| crystal | symmetry | system | method | remark | result | lab value |
|---|---|---|---|---|---|---|
| K3TaNb2O9 | P4/mmm | - | TPSS | doubtful: it includes the strain energy of another functional's geometry | heat of formation -2.49 eV per atom | - |
| TiCoCuAl | P4mm | - | r2SCAN+rVV10 | - | density of states N(E) averaged over approximately E<sub>F</sub> ± 0.2 eV 0.642 states/eV per atom; average v<sub>F</sub> 3.086 10⁵ m/s | - |
| CoCu<sub>3</sub> | Pmm2 | - | GGA-PBEsol | - | ρ 9.323 g/cm3; average nearest-neighbor distance 2.447 Å; cell length a 2.447 Å; b 4.135 Å; cell length c 4.392 Å; average distance from the Co site to its 12 nearest neighbors 2.503 Å | - |
| Ta<sub>5</sub>NbC<sub>3</sub>N<sub>3</sub> | Imm2 | - | r²SCAN | - | density of states N(E) averaged over approximately E<sub>F</sub> ± 0.4 eV 0.295 states/eV per atom | - |
| In<sub>2</sub>ClI | P4/mmm | - | GGA-PBE | - | C<sub>13</sub> 6.94 GPa; C<sub>33</sub> 32.42 GPa; C<sub>44</sub> 2.91 GPa; Poisson's ratio ν<sub>H</sub> in the Hill approximation 0.333 | - |
| SnSi<sub>3</sub>O<sub>8</sub> | Pmmm | (001) plane strained biaxially by -2% | CHGNet 0.3.0 (machine-learned potential) | - | ΔE vs. the undeformed cell 16.66 meV per atom; mean biaxial stress (tension positive) -15.43 GPa | - |
| ThGeS | I4/mmm | - | PET-MAD-S 1.6 (machine-learned potential) | - | lowest q = 0 optical phonon frequency ν<sub>opt</sub> (minus sign if imaginary) 80.01 cm⁻¹ | - |
| MgCd<sub>2</sub>SSe<sub>2</sub> | Imm2 | - | PET-OMAD-S (machine-learned potential) | - | bulk elastic modulus 52 GPa | - |
| Rb<sub>4</sub>GaVF<sub>12</sub> | P-3m1 | under uniaxial strain of +3% in the [0001] direction | r2SCAN+D3(BJ) | - | mean atomic volume 16.3 Å3/atom | - |
| tetragonal BaHf$_{2}$O$_{6}$Sr | P4/mmm, #123 | - | PET-OMat-S (machine-learned potential) | - | isotropic shear modulus μ (Hill approximation) 98.19 GPa; VRH Young's modulus 244.5 GPa; C<sub>11</sub> 320.5 GPa; C<sub>12</sub> 80.88 GPa; C<sub>13</sub> 78.53 GPa; C<sub>33</sub> 321.7 GPa | - |
| In<sub>2</sub>GeSiO<sub>7</sub> | Cm | - | optB88-vdW | - | electron effective mass 0.31 m_e | - |
| Pb<sub>3</sub>Zn<sub>3</sub>S<sub>2</sub>Se<sub>4</sub> | P4mm | - | r²SCAN | - | ρ 6.782 g/cm3; average nearest-neighbor distance 2.530 Å; cell length a 4.135 Å; cell length c 17.15 Å; average distance from the Zn site to its 6 nearest neighbors 2.825 Å | - |
| MgSnO<sub>2</sub> | Imma | under uniaxial strain of -1.2% in the [010] direction | r2SCAN+D3(BJ) | doubtful | electron effective mass 0.85 m_e | - |
| Cu<sub>2</sub>SeTe | P-6m2 | +1.6% [0001] uniaxial strain, lateral dimensions fixed | LDA | - | density of states N(E) averaged over approximately E<sub>F</sub> ± 0.2 eV 0.552 states/eV per atom; average v<sub>F</sub> 6.728 10⁵ m/s | - |
| V<sub>2</sub>O<sub>5</sub> | I4/mmm | - | GGA-PBE | - | ρ 2.772 g/cm3; average nearest-neighbor distance 1.790 Å; cell length a 4.975 Å; cell length c 8.804 Å; average distance from the V site to its 5 nearest neighbors 1.803 Å | V2O5 (Pmmn): density 3.357 g/cm³ |
| WC-type NbN | - | pressurized to 12 GPa | r²SCAN | - | cell length a 2.917 Å; cell length c 2.849 Å; ρ 8.455 g/cm3; average nearest-neighbor distance 2.206 Å; distance from nitrogen to the closest atom in its first coordination shell 2.206 Å; longest N–neighbour distance in the first coordination sphere 2.206 Å | NbN (P-6m2) at ambient pressure: a = 2.94, c = 2.79 Å (diffraction); NbN (fcc, Fm-3m) at ambient pressure: density 8.4 g/cm³ (298 K) |